First-principles data

PBEsol gives L12 LuAl3 an electron-phonon interaction constant lambda of 0.248 and an electron mean free path (EMFP) at 300 K of 18.74 nm. PBEsol gives TaWMo2 (Fm-3m) (remark: doubtful) an electron-phonon interaction constant lambda of 0.262. PBEsol gives cubic TaC (under 12 GPa) an electron-phonon interaction constant lambda of 0.689 and an electron mean free path (EMFP) at 300 K of 5.550 nm. Experiment gives TaC (Fm-3m) at ambient pressure an electron–phonon coupling constant of 0.62. PBEsol gives Mo an electron-phonon interaction constant lambda of 0.431 and an electron mean free path (EMFP) at 300 K of 12.71 nm. When Mo (Im-3m) is measured, the electron–phonon coupling constant is 0.41 (bcc, by McMillan's formula, from McMillan equation with mu* = 0.13). r2SCAN gives Pd (under 15 GPa) an electron-phonon interaction constant lambda of 0.341 and an electron mean free path (EMFP) at 300 K of 9.470 nm. r2SCAN gives B2 CoGa (Pm-3m) an electron-phonon interaction constant lambda of 0.113 and an electron mean free path (EMFP) at 300 K of 36.31 nm. PBEsol gives TiN an electron-phonon interaction constant lambda of 0.673 and an electron mean free path (EMFP) at 300 K of 4.337 nm. r2SCAN gives Ir2P (Fm-3m) an electron-phonon interaction constant lambda of 0.244 and an electron mean free path (EMFP) at 300 K of 24.35 nm. PBEsol gives B20 PtAl (under 3 GPa) an electron-phonon interaction constant lambda of 0.155 and an electron mean free path (EMFP) at 300 K of 18.77 nm. PBEsol predicts that CaSn (Cmcm) (at the lattice parameters of BaSn) has an electron-phonon interaction constant lambda of 0.748 and an electron mean free path (EMFP) at 300 K of 4.055 nm. r2SCAN gives D022 TiAl3 (uniaxial strain ∥ [110]: +2%) an electron-phonon interaction constant lambda of 0.183 and an electron mean free path (EMFP) at 300 K of 14.22 nm. r2SCAN gives Pt an electron-phonon interaction constant lambda of 0.704 and an electron mean free path (EMFP) at 300 K of 5.011 nm. Experimentally, Pt (Fm-3m) has an electron–phonon coupling constant of 0.6 (empirical, from tunnelling, Tc and specific heat). PBEsol predicts that Na (Im-3m) (+1% biaxial strain in the (110) plane, other dimensions held) has an electron-phonon interaction constant lambda of 0.194 and an electron mean free path (EMFP) at 300 K of 35.86 nm. In the lab, unstrained Na (Im-3m) shows an electron–phonon coupling constant of 0.16 (recommended thermodynamic lambda). PBEsol gives A15 Mo3Al (Pm-3n) (under 12 GPa) an electron-phonon interaction constant lambda of 0.258 and an electron mean free path (EMFP) at 300 K of 9.942 nm. PBEsol predicts that NaTl-type LiZn (Fd-3m) has an electron-phonon interaction constant lambda of 0.421 and an electron mean free path (EMFP) at 300 K of 11.95 nm. r2SCAN predicts that antiperovskite Ti3InC (Pm-3m) has an electron-phonon interaction constant lambda of 0.290 and an electron mean free path (EMFP) at 300 K of 3.901 nm. PBEsol gives B1 HfN (remark: doubtful) an electron-phonon interaction constant lambda of 0.727. r2SCAN gives YRh2 (Fd-3m) an electron-phonon interaction constant lambda of 0.287 and an electron mean free path (EMFP) at 300 K of 6.705 nm. PBEsol predicts that B2 MgAg (Pm-3m) (at 15 GPa) has an electron-phonon interaction constant lambda of 0.160 and an electron mean free path (EMFP) at 300 K of 35.78 nm. r2SCAN predicts that B2 TiRu has an electron-phonon interaction constant lambda of 0.128 and an electron mean free path (EMFP) at 300 K of 37.07 nm. r2SCAN gives L12 ScAl3 (remark: doubtful) an electron-phonon interaction constant lambda of 0.201. r2SCAN predicts that NbTa (Pm-3m) (on the lattice of NbW) has an electron-phonon interaction constant lambda of 1.115 and an electron mean free path (EMFP) at 300 K of 3.446 nm. As measured, unstrained NbTa (alloy, Im-3m) has an electron–phonon coupling constant of 0.78 (by McMillan's formula, from measured Tc and Debye temperature). r2SCAN gives purple plague (AuAl2) (under 5 GPa) an electron-phonon interaction constant lambda of 0.332 and an electron mean free path (EMFP) at 300 K of 19.52 nm. PBEsol predicts that A15 Nb3Ir has an electron-phonon interaction constant lambda of 0.667 and an electron mean free path (EMFP) at 300 K of 3.877 nm. r2SCAN gives rock-salt ZrN (Fm-3m) an electron-phonon interaction constant lambda of 0.850 and an electron mean free path (EMFP) at 300 K of 4.753 nm. Measurements on it find an electron–phonon coupling constant of 0.6266 (by McMillan's formula). r2SCAN gives rock-salt YS (Fm-3m) an electron-phonon interaction constant lambda of 0.742 and an electron mean free path (EMFP) at 300 K of 4.030 nm. r2SCAN gives rock-salt ScAs an electron-phonon interaction constant lambda of 0.099 and an electron mean free path (EMFP) at 300 K of 31.26 nm. PBEsol gives LaRuSi3 (I4mm) (remark: doubtful: the k-mesh, or the interpolation on it, may be too coarse) an electron-phonon interaction constant lambda of 0.434. PBEsol predicts that body-centered cubic V (+1% (001) biaxial strain, out-of-plane dimension fixed) (remark: doubtful) has an electron-phonon interaction constant lambda of 1.595. In the lab, unstrained V (Im-3m) shows an electron–phonon coupling constant of 0.6 (empirical, from tunnelling or Tc measurements). r2SCAN gives B2 ScAg an electron-phonon interaction constant lambda of 0.378 and an electron mean free path (EMFP) at 300 K of 5.359 nm. r2SCAN predicts that ZrNbMo2 (Fm-3m) (remark: doubtful) has an electron-phonon interaction constant lambda of 0.771. PBEsol predicts that Li (Fm-3m) (under biaxial strain of +3.6% in the (110) plane) has an electron-phonon interaction constant lambda of 0.340 and an electron mean free path (EMFP) at 300 K of 11.67 nm. When unstrained Li (phase not stated) is measured, the electron–phonon coupling constant is 0.4 (recommended thermodynamic lambda).